tetragonal HfLi2Mg9Ni4O16 (I4/mmm, No. 139) by r²SCAN => maximum local magnetic moment 1.56 μB, μ_0M_s 0.00 T, min(E_non-FM) − EFM -202 meV per magnetic atom
La2NiMnO6 (P-1) by PBE0 => maximum local magnetic moment 2.54 μB, μ_0M_s 0.16 T; vs experimental value: La2NiMnO6 (P21/c): net moment 0.495 μB/atom (roughly, at 5 K, from the saturation magnetisation, on a polycrystal); La2NiMnO6 (double perovskite): ordered moment 3 μB (ceramic, for Mn, neutron diffraction)
monoclinic Ca3Mo2O7 (Cc, No. 9) by r2SCAN+U => maximum local magnetic moment 1.05 μB, μ_0M_s 0.00 T, min(E_non-FM) − EFM -39 meV per magnetic atom
cubic B7BrCu3O13 by r²SCAN => maximum local magnetic moment 0.74 μB, μ_0M_s 0.00 T, min(E_non-FM) − EFM -8 meV per magnetic atom
orthorhombic BaCuTe3Ti (Cmcm, No. 63) by r²SCAN (remark: the magnetic order is undecided) => maximum local magnetic moment 0.98 μB, μ_0M_s 0.07 T, min(E_non-FM) − EFM 0.0 meV per magnetic atom
orthorhombic Ag2O5RuSc (Pnma, No. 62) by r²SCAN => maximum local magnetic moment 1.37 μB, μ_0M_s 0.00 T, min(E_non-FM) − EFM -28 meV per magnetic atom
triclinic CuHfO5V (P-1, No. 2) by r²SCAN => maximum local magnetic moment 0.76 μB, μ_0M_s 0.00 T, abs((N_↑ − N_↓)/(N_↑ + N_↓)) at EF 100 %, min(E_non-FM) − EFM -28 meV per magnetic atom
cubic RuSiTi2 (Fm-3m, No. 225) by r²SCAN => maximum local magnetic moment 0.68 μB, μ_0M_s 0.00 T, abs((N_↑ − N_↓)/(N_↑ + N_↓)) at EF 0.00 %, min(E_non-FM) − EFM -18 meV per magnetic atom
YOsO4 (P2/c) by r²SCAN => maximum local magnetic moment 1.15 μB, μ_0M_s 0.00 T, min(E_non-FM) − EFM -205 meV per magnetic atom
BaRu2O5 (Cmmm) by r²SCAN => maximum local magnetic moment 0.82 μB, μ_0M_s 0.00 T, min(E_non-FM) − EFM -142 meV per magnetic atom
LaMnSnO5 (P31m) by r2SCAN+U => maximum local magnetic moment 3.35 μB, μ_0M_s 0.00 T, min(E_non-FM) − EFM -2.5 meV per magnetic atom
RhPd2 (P-3m1) by r²SCAN (remark: the magnetic order is undecided) => maximum local magnetic moment 0.43 μB, μ_0M_s 0.22 T, abs((N_↑ − N_↓)/(N_↑ + N_↓)) at EF 44 %, min(E_non-FM) − EFM 0.0 meV per magnetic atom
ilmenite-type MnNiO3 by r²SCAN => maximum local magnetic moment 2.43 μB, μ_0M_s 0.25 T, min(E_non-FM) − EFM -115 meV per magnetic atom; vs experimental value: ordered moment 2.2 μB (for Mn, neutron diffraction), saturation magnetisation 0.126 T (ilmenite, 298 K)
monoclinic BaFe3LaO7 (P21, No. 4) by r2SCAN+U => maximum local magnetic moment 3.72 μB, μ_0M_s 0.00 T, min(E_non-FM) − EFM -171 meV per magnetic atom
orthorhombic Ni5Si (Cmmm, No. 65) by r²SCAN => maximum local magnetic moment 0.46 μB, μ_0M_s 0.35 T, abs((N_↑ − N_↓)/(N_↑ + N_↓)) at EF 53 %, min(E_non-FM) − EFM 15 meV per magnetic atom
triclinic CoIr2S5 (P-1, No. 2) by r2SCAN+rVV10 => maximum local magnetic moment 0.41 μB, μ_0M_s 0.09 T, abs((N_↑ − N_↓)/(N_↑ + N_↓)) at EF 87 %, min(E_non-FM) − EFM 7 meV per magnetic atom
orthorhombic CFe2SiTb (Cmcm, No. 63) by r²SCAN (remark: 4f moments left out) => maximum local magnetic moment 1.86 μB, μ_0M_s 0.00 T, abs((N_↑ − N_↓)/(N_↑ + N_↓)) at EF 0.00 %, min(E_non-FM) − EFM -120 meV per magnetic atom
BaNiTiO4 (P1) by r2SCAN+U => maximum local magnetic moment 1.67 μB, μ_0M_s 0.00 T, min(E_non-FM) − EFM -96 meV per magnetic atom
tetragonal Co7FeGe8Li8 (P-4m2, No. 115) by r²SCAN (remark: the magnetic order is undecided) => maximum local magnetic moment 2.46 μB, μ_0M_s 0.08 T, abs((N_↑ − N_↓)/(N_↑ + N_↓)) at EF 26 %, min(E_non-FM) − EFM 0.0 meV per magnetic atom
tetragonal Ca13La3O14 (P4mm, No. 99) by r²SCAN (remark: the magnetic order is undecided) => maximum local magnetic moment 0.20 μB, μ_0M_s 0.00 T, abs((N_↑ − N_↓)/(N_↑ + N_↓)) at EF 19 %, min(E_non-FM) − EFM 0.0 meV per magnetic atom
Sr3Fe2O5F2 (I4/mmm) by HSE06 => maximum local magnetic moment 3.82 μB, μ_0M_s 0.00 T, min(E_non-FM) − EFM -290 meV per magnetic atom
cubic CuNiPd2 (Fm-3m, No. 225) by r²SCAN => maximum local magnetic moment 1.06 μB, μ_0M_s 0.31 T, abs((N_↑ − N_↓)/(N_↑ + N_↓)) at EF 77 %, min(E_non-FM) − EFM 8 meV per magnetic atom
CaMgFeTe3 (Cm) by r²SCAN (remark: the magnetic order is undecided) => maximum local magnetic moment 3.34 μB, μ_0M_s 0.02 T, abs((N_↑ − N_↓)/(N_↑ + N_↓)) at EF 10 %, min(E_non-FM) − EFM -127 meV per magnetic atom
tetragonal C4CoTi4 (P4/nmm, No. 129) by PBEsol (remark: the magnetic order is undecided) => maximum local magnetic moment 1.41 μB, μ_0M_s 0.19 T, abs((N_↑ − N_↓)/(N_↑ + N_↓)) at EF 18 %, min(E_non-FM) − EFM 1 meV per magnetic atom